DFT results

## Pd3MoSi5 (P3m1)
HSE results
DOS near E_F (about ±0.2 eV): 0.347 states/eV per atom

## MgSc4Ag2Zn (R-3m)
PET-OMat-S (machine-learned potential) results
lowest zone-center optical phonon frequency (negative if imaginary): 66.55 cm-1

## Mo2Ag2O7 (P-1)
r²SCAN results
remark: doubtful
orientationally averaged effective hole mass (harmonic average): 1.958 m₀

## TaAgO3 (C2/m), at 1.5 GPa
HSE06+BSE results
electron–hole binding energy of the lowest direct excitonic state: 0.572 eV
refractive index at 589 nm including excitonic effects: 2.268

## CaSr3Se4 (Pm-3m), [110], [001] shear strain component = +2.25%
BLYP results
total energy per atom referenced to zero strain: 1.130 meV atom⁻¹
shear stress σ_s: 0.513 GPa

## Co2Ru4NbW (Pmm2)
SevenNet-0 (machine-learned potential) results
remark: without LO-TO splitting
highest phonon wavenumber at q = 0 (without LO–TO splitting): 198 cm-1

## Co6TiTa (I4mm)
GAM results
remark: doubtful
DOS near E_F (about ±0.2 eV): 1.094 states/eV per atom
spin polarization near the Fermi level: -75.56 %
largest atomic spin magnetic moment: 1.430 μ_B

## ZnBaSi (P6_3/mmc), under biaxial strain of +1.2% in the (10-10) plane
MVS results
DOS near E_F (about ±0.2 eV): 0.201 states/eV per atom

## VNiLa2O6 (R-3)
r²SCAN results
remark: not the ground state
enthalpy of formation: -3.0 eV atom⁻¹

## Ta2TiHfSi4 (Pmmm)
MACE-MPA-0 (machine-learned potential) results
enthalpy of formation: -0.3 eV atom⁻¹

## Pd6Pt2Fe (C2/m), [001], [010] shear strain component = +4.5%
PET-OMat-S (machine-learned potential) results
total energy per atom referenced to zero strain: 8.055 meV atom⁻¹
shear stress σ_s: 3.824 GPa

## hexagonal Laves phase Co3Mn2Ge
PET-OMat-S (machine-learned potential) results
stiffness matrix element C44: 37.34 GPa
VRH Poisson's ratio: 0.353
speed of sound (longitudinal, polycrystalline): 4.939 km/s
transverse sound velocity v_t of the polycrystalline aggregate: 2.356 km/s
Debye temperature from elastic constants: 339.6 K

## Bi2CdO6 (C2/m)
BEEF-vdW results
remark: doubtful: the average over energy may be far from the value at the Fermi level itself, and can even change the other way
DOS near E_F (about ±0.2 eV): 0.365 states/eV per atom

## Sc6Sb4SeS (C2)
PET-MAD-S 1.6 (machine-learned potential) results
remark: without LO-TO splitting
highest phonon wavenumber at q = 0 (without LO–TO splitting): 246 cm-1

## W2MnPtNi2 (P4mm), -0.8% biaxial strain in the (100) plane
GGA-PBEsol results
mean atomic volume: 13 A^3/atom

## PdNi2In (I-4m2)
SevenNet-l3i5 (machine-learned potential) results
mean atomic volume: 14 A^3/atom

## Pt2Cu3Au3 (Pm), Pm order with 43% unlike pairs
EAM (force field) results
lowest zone-center optical phonon frequency (negative if imaginary): 44.18 cm-1

## beta-SnSe (Cmcm)
r2SCAN+rVV10 results
calculated direct band gap: 0.581 eV
lab value: SnSe (orthorhombic (GeS-type, Pnma)): smallest direct gap = 1.07 eV (single crystal, 20 K, photoreflectance)

## NiCo5Al2 (I4/mmm), in the unit cell of Fe2Co5Ni
DFT-LDA results
DOS near E_F (about ±0.2 eV): 1.486 states/eV per atom
spin polarization near the Fermi level: -24.04 %
largest atomic spin magnetic moment: 0.528 μ_B

## Ru5Mo (Cmmm), under biaxial strain of +2% in the (001) plane
r²SCAN results
longest Ru bond length in the first coordination shell: 2.786 Å
ε_⊥ (normal to the (001) plane): -2.061 %

## Ba4Sb2S (I4/mmm)
PET-MAD-S 1.6 (machine-learned potential) results
stiffness matrix element C44: 5.41 GPa
VRH Poisson's ratio: 0.310

## Fe4V3NbTa4 (P2/m)
PET-OMat-S (machine-learned potential) results
enthalpy of formation: -0.2 eV atom⁻¹

## C4H5N3O2 (P1), at 4.5 GPa
r2SCAN+D3(BJ) results
lowest zone-center optical phonon frequency (negative if imaginary): 115.6 cm-1

## ZnS (P3m1), (10-10) plane strained biaxially by +2%, remaining dimensions unchanged
HSE results
calculated bandgap: 3.2 eV
lab value: unstrained ZnS (β (cubic)): band gap = 3.6 eV (direct)

## VNiO4 (C2/m), under uniaxial strain of +3% in the [010] direction
GGA-PBEsol results
DOS near E_F (about ±0.4 eV): 0.382 states/eV per atom
largest atomic spin magnetic moment: 0.000 μ_B

## VNbZnO6 (Cm)
HSE results
calculated direct band gap: 4.063 eV

## Co3Fe4 (I4/mmm), at 8 GPa
GGA-PBEsol results
unit-cell edge length a: 2.766 Å
unit-cell parameter c: 19.42 Å
mass density: 8.947 g/cc
mean nearest-neighbour (NN) spacing: 2.396 Å
minimum distance from Co to its nearest neighbors: 2.394 Å
longest Co bond length in the first coordination shell: 2.399 Å

## WMoBa6O12 (R-3), (10-10) plane strained biaxially by +2%, remaining dimensions unchanged
PET-MAD-S 1.6 (machine-learned potential) results
total energy per atom referenced to zero strain: 8.901 meV atom⁻¹
mean in-plane normal stress in the tension-positive convention: 3.708 GPa

## FeC4O4 (Ibam), under uniaxial strain of -1% in the [100] direction
HSE results
calculated direct band gap: 3.099 eV

## Ga6Ni2Co3Rh (I4/mmm)
MACE-MPA-0 (machine-learned potential) results
enthalpy of formation: -0.4 eV atom⁻¹

## Sc2OsNi (P4/mmm)
DFT-LDA results
mean atomic volume: 15 A^3/atom

## Cu2KCsC4 (P4/mmm)
GGA-PBEsol results
mean atomic volume: 25 A^3/atom